{"compound": "K2AuFeH6", "space_group": "P4/mmm", "method": "AM05", "formation energy [eV atom⁻¹]": 0.0}
{"compound": "Sn2Zr", "space_group": "Fddd, orthorhombic", "method": "rSCAN", "remark": "doubtful: it includes the strain energy of another functional's geometry", "formation energy [eV atom⁻¹]": -0.4}
{"compound": "Pd2Pt", "space_group": "Cmcm, orthorhombic", "method": "DFT-PBE", "density [g/cm3]": 14.71, "average distance from each atom to its closest neighbor [Å]": 2.774, "lattice constant a [Å]": 3.971, "b-axis length [Å]": 11.80, "length of lattice vector c [Å]": 3.930}
{"compound": "Sn2CdGeO4", "space_group": "Cm, monoclinic", "system": "external pressure of 1.5 GPa", "method": "rev-vdW-DF2", "V/N [A^3/atom]": 15}
{"compound": "quartz (silicon dioxide)", "space_group": "P3121, trigonal", "method": "DFT (r2SCAN)", "theoretical band-gap energy [eV]": 6.5, "experiment": "band gap = 9.0 eV (quartz, approximate)"}
{"compound": "Al2PCl2Br", "space_group": "P2/m, monoclinic", "method": "PET-OMat-S+D3(BJ) (machine-learned potential)", "lowest q = 0 optical phonon frequency ν_opt (minus sign if imaginary) [cm⁻¹]": 26.16}
{"compound": "molybdenum iron boride", "space_group": "P4/mbm, tetragonal", "system": "uniaxial [100] strain of +1%", "method": "SCAN", "magnetic moment per atom [μ_B/atom]": 0.5}
{"compound": "AlGaIn2O6", "space_group": "Cm, monoclinic", "system": "under biaxial strain of -2.4% in the (100) plane", "method": "mBJ", "remark": "doubtful", "hole effective mass m_h* harmonically averaged over directions [m0]": 1.895}
{"compound": "wurtzite beryllium telluride", "system": "under biaxial strain of -3.6% in the (0001) plane", "method": "DFT-PBE", "V/N [A^3/atom]": 21}
{"compound": "YLu2N3", "space_group": "Immm, orthorhombic", "method": "DFT (r2SCAN)", "hole effective mass m_h* harmonically averaged over directions [m0]": 0.357, "G_VRH [GPa]": 144.7, "modulus of elasticity (Hill average) [GPa]": 342.4}
{"compound": "SnZrBa2O6", "space_group": "P4/mmm, tetragonal", "system": "under biaxial strain of +2.4% in the (001) plane", "method": "DFT-PBEsol", "strain energy [meV atom⁻¹]": 15.46, "average in-plane normal stress (+ tensile, − compressive) [GPa]": 7.142}
{"compound": "HfZrSn2S8", "space_group": "C2/m", "method": "DFT (r2SCAN)", "formation energy [eV atom⁻¹]": -1.1}
{"compound": "VMoTe4", "space_group": "P-6m2, hexagonal", "method": "rev-vdW-DF2", "lattice constant a [Å]": 3.559, "length of lattice vector c [Å]": 13.78, "density [g/cm3]": 7.225, "average distance from each atom to its closest neighbor [Å]": 2.716}
{"compound": "TaIrO4", "space_group": "P21/c", "method": "MACE-MPA-0 (machine-learned potential)", "remark": "without LO-TO splitting", "highest Γ-point phonon frequency [cm⁻¹]": 678}
{"compound": "CsCl-type LiAu", "method": "DFT (LDA)", "N(E) within ~0.2 eV of E_F [states/eV per atom]": 0.265, "avg. Fermi velocity v_F [10⁵ m/s]": 8.312}
{"compound": "rock-salt titanium monocarbide", "space_group": "Fm-3m, cubic", "method": "DFT-PBE", "N(E) within ~0.2 eV of E_F [states/eV per atom]": 0.150, "G_VRH [GPa]": 180.3, "modulus of elasticity (Hill average) [GPa]": 437.4, "c11 [GPa]": 520.1, "c12 [GPa]": 121.2, "c44 [GPa]": 168.5, "experiment": "shear modulus = 186 GPa (single crystal, 298 K), Young's modulus = 430 GPa (whisker), C11 = 500 GPa, C12 = 113 GPa, C44 = 178 GPa (single crystal, 298 K)"}
{"compound": "CuBiS2", "space_group": "R-3m", "method": "TPSS", "theoretical band-gap energy [eV]": 0.4, "experiment": "CuBiS2 (Pnma): band gap = 1.65 eV (approximate value)"}
{"compound": "2H-tungsten telluride", "system": "uniaxially strained by +1.5% along [1-100], zero transverse strain", "method": "HSE06@PBE", "theoretical band-gap energy [eV]": 1.2, "experiment": "WTe2 (1T'): band gap = 0.06 eV (monolayer, film, epitaxial, approximate, spin-orbit gap, STS and ARPES)"}
{"compound": "SnGe3Si2N8", "space_group": "Pm, monoclinic", "method": "DFT-PBE", "lattice constant a [Å]": 8.041, "b-axis length [Å]": 3.097, "length of lattice vector c [Å]": 8.139, "density [g/cm3]": 4.752, "average distance from each atom to its closest neighbor [Å]": 1.811, "angle β between the conventional lattice vectors a and c [degrees]": 119.5}
{"compound": "MoWTe4", "space_group": "P-6m2, hexagonal", "method": "r²SCAN+rVV10", "electron band mass [m0]": 0.46}
{"compound": "Al3CuNi2", "space_group": "Pm, monoclinic", "system": "under biaxial strain of -0.75% in the (100) plane", "method": "DFT-PBEsol", "lattice constant a [Å]": 4.453, "b-axis length [Å]": 2.769, "length of lattice vector c [Å]": 6.105, "density [g/cm3]": 5.781, "average distance from each atom to its closest neighbor [Å]": 2.449, "shortest Cu–X distance (X in the first shell) [Å]": 2.482}
{"compound": "AsGa4AlN6", "space_group": "P3m1, trigonal", "method": "HSE06@PBE", "theoretical minimum direct band gap [eV]": 1.289}
{"compound": "Ag2H2OTe", "space_group": "Pm, monoclinic", "method": "DFT-PBE", "formation energy [eV atom⁻¹]": -0.2}
{"compound": "TiHfGe2", "space_group": "Cmmm, orthorhombic", "method": "DFT-PBE", "theoretical band-gap energy [eV]": 0.0}
{"compound": "Ga2BN3", "space_group": "R3, rhombohedral", "method": "DFT-PBEsol", "V/N [A^3/atom]": 9}
{"compound": "LuScAl2O6", "space_group": "P21/c", "method": "r²SCAN+D3(BJ)", "remark": "doubtful: it includes the strain energy of another functional's geometry", "formation energy [eV atom⁻¹]": -3.4}
{"compound": "NiCoSi4", "space_group": "C2/m, monoclinic", "system": "uniaxial [100] strain of -2.4%", "method": "DFT-PBEsol", "N(E) within ~0.4 eV of E_F [states/eV per atom]": 0.180, "strain energy [meV atom⁻¹]": 6.071, "tension-positive uniaxial stress [GPa]": -6.358}
{"compound": "MoWS2Se2", "space_group": "P-6m2, hexagonal", "system": "uniaxially strained by +1% along [1-100], zero transverse strain", "method": "PBE+D3(BJ)", "average distance from each atom to its closest neighbor [Å]": 2.470, "shortest Mo–X distance (X in the first shell) [Å]": 2.416, "maximum first-shell bond length around molybdenum [Å]": 2.423}
{"compound": "ZrSe2", "system": "sheet, +6% uniaxial strain in its plane, at right angles to a shortest lattice vector", "method": "DFT-PBEsol", "theoretical band-gap energy [eV]": 0.4}
{"compound": "2H-aluminium phosphide", "method": "HSE06@PBE", "theoretical band-gap energy [eV]": 2.7, "experiment": "AlP (phase not stated): band gap = 2.45 eV (approximate)"}
{"compound": "NiScAs", "space_group": "F-43m, cubic", "method": "DFT-PBEsol", "V/N [A^3/atom]": 16}
{"compound": "AlInScN3", "space_group": "C2/m, monoclinic", "system": "under biaxial strain of -3.6% in the (100) plane", "method": "SevenNet-l3i5 (machine-learned potential)", "V/N [A^3/atom]": 11}